Q: What does TM give for Tl5Sn3 (space group P4/mmm)?
A: The volume is 28 Å³ per atom.

Task: estimate the PBEsol result for HfTiCu (space group P4/nmm) (-1.5% biaxial strain in the (110) plane).
Answer: density of states within about 0.2 eV of the Fermi level 0.624 states/eV per atom, energy relative to the unstrained cell 4.739 meV/atom and mean in-plane stress, positive in tension -3.046 GPa

Q: What does PBEsol+SOC give for Sc₃UCo₆Ge₂ (space group P3m1) (+2% biaxial strain in the (0001) plane)?
A: The volume is 14 Å³ per atom.

Q: What does HSE06 give for ScTa2Ga4 (space group I4/mmm) (+0.75% biaxial strain in the (001) plane)?
A: The density of states within about 0.2 eV of the Fermi level is 0.292 states/eV per atom, the energy relative to the unstrained cell is 1.759 meV/atom and the mean in-plane stress, positive in tension is 2.184 GPa.

Q: What does PET-MAD-S 1.6 (machine-learned potential) give for Ag9Li (space group Pmmm)?
A: The bulk modulus is 78 GPa.

Experiment gives C2H5NO2 (P31) at ambient pressure an optical gap of 4.86 eV (UV-vis transmission).
Task: estimate the revM06 result for C2H5NO2 (space group P31) (at 4 GPa).
Answer: computed band gap 9.0 eV

Q: What does r2SCAN give for Hf₄TiNbN₆ (space group P3m1)?
A: The volume is 11 Å³ per atom.

Task: estimate the PBEsol result for cubic Laves phase ZrW₂.
Answer: density of states within about 0.2 eV of the Fermi level 0.445 states/eV per atom, shear modulus (Hill average) 90.21 GPa, Young's modulus (Hill average) 239.1 GPa, elastic constant C11 332.6 GPa, elastic constant C12 175.8 GPa and elastic constant C44 99.06 GPa

Q: What does TM give for ordered CdS₀.₂Se₀.₂Te₀.₆ (space group R3m) (R3m order with 7% unlike pairs) (remark: doubtful: it includes the strain energy of another functional's geometry)?
A: The energy relative to the R3m order with 14% unlike pairs is -0.038 meV/atom.

Q: What does HSE06 give for Rh4Sb4SeS3 (space group R3) (-1.5% biaxial strain in the (0001) plane)?
A: The computed smallest direct gap is 1.717 eV, the hole mass (harmonic mean over directions) is 0.329 m_e, the energy relative to the unstrained cell is 7.581 meV/atom and the mean in-plane stress, positive in tension is -4.285 GPa.

Task: estimate the r2SCAN result for FeGeOS (space group P4/nmm).
Answer: net magnetic moment 1.0 μB per atom

Q: What does MGGAC give for SnGeTe₃ (space group P3̄1m)?
A: The density of states within about 0.2 eV of the Fermi level is 0.339 states/eV per atom.

As measured, unstrained CoPt (P4/mmm) has a net moment of 1.2 μB/atom.
Q: What does HSE06 give for L10 CoPt (space group P4/mmm) (-2.25% biaxial strain in the (001) plane)?
A: The net magnetic moment is 1.2 μB per atom.

Q: What does PBEsol give for InAu₃O₆ (space group P1̄) (remark: doubtful: it relaxed to a cell whose proportions differ from the given one's by over 8%)?
A: The mean electron effective mass is 1.51 electron masses.

Task: estimate the rev-vdW-DF2 result for SiBi4Te7 (space group P-3m1).
Answer: computed band gap 0.4 eV

Task: estimate the MACE-MPA-0 (machine-learned potential) result for TiV₅W₂ (space group I4/mmm).
Answer: volume 14 Å³ per atom

Task: estimate the PBEsol result for Pt₅InGe (space group P4/mmm) (-1.5% biaxial strain in the (001) plane).
Answer: volume 16 Å³ per atom

Task: estimate the r2SCAN result for Nb₃SbC (space group Cmcm).
Answer: density 8.351 g/cm³, mean distance to the nearest neighbour 2.323 Å, lattice constant a 3.403 Å, lattice constant b 11.41 Å, lattice constant c 8.449 Å and mean distance from the Sb site to its 8 nearest neighbours 2.887 Å

Q: What does PBEsol give for Hf₈Ru₃Pt (space group P4/mmm)?
A: The lowest optical phonon at the zone centre (negative if imaginary) is 35.22 cm⁻¹.

Task: estimate the r2SCAN result for CrMn₂Co (space group Fm3̄m) (+2.4% biaxial strain in the (110) plane, other dimensions held).
Answer: net magnetic moment 2.8 μB per atom

Q: What does MACE-MPA-0 (machine-learned potential) give for Ti₄Ru₃Al (space group Pmmm)?
A: The bulk modulus is 197 GPa.

Task: estimate the PBEsol result for beta-Ge₃N₄ (space group P6₃/m).
Answer: volume 12 Å³ per atom

In experiments on WO3 (P21/c), the band gap is 2.68 eV (bulk).
Q: What does HSE06 give for tetragonal WO₃ (space group P4/ncc) (remark: doubtful: the cell's symmetry or starting geometry may have kept it from a lower structure)?
A: The computed band gap is 1.7 eV.

Task: estimate the r2SCAN result for Ir₇Hg (space group Fm3̄m) (-0.5% biaxial strain in the (111) plane).
Answer: lattice constant a 7.803 Å, density 21.62 g/cm³, mean distance to the nearest neighbour 2.751 Å, shortest distance from Hg to its first shell of neighbours 2.751 Å, longest distance from Hg to its first shell of neighbours 2.766 Å and strain normal to the (111) plane 0.344 %

Task: estimate the MACE-MPA-0 (machine-learned potential) result for MoIr₅Si₄ (space group P4/mmm).
Answer: volume 14 Å³ per atom

Q: What does r2SCAN give for GdPdSn (space group P6̄2m)?
A: The bulk modulus is 100 GPa.

Task: estimate the rev-vdW-DF2 result for Ta₃W (space group Immm) (+1.8% shear strain between [100] and [010]).
Answer: density of states within about 0.2 eV of the Fermi level 0.947 states/eV per atom, mean Fermi velocity 5.009 10⁵ m/s, energy relative to the unstrained cell 1.133 meV/atom and shear stress 1.167 GPa

Q: What does PBEsol give for LaNi4Ge (space group Cmmm)?
A: The density of states within about 0.2 eV of the Fermi level is 0.657 states/eV per atom.

Task: estimate the mBEEF result for CsMg₄SbBi₂ (space group P4/mmm).
Answer: hole mass (harmonic mean over directions) 0.285 m_e

Q: What does PBEsol give for Cu4SiGeTe6 (space group Cm) (-1.6% biaxial strain in the (100) plane)?
A: The volume is 25 Å³ per atom.

Task: estimate the HSE06 result for C4H7I2NO2 (space group Cc).
Answer: computed band gap 3.3 eV

Task: estimate the rVV10 result for Hf₃Te₂ (space group I4/mmm) (+0.75% uniaxial strain along [100]).
Answer: volume 26 Å³ per atom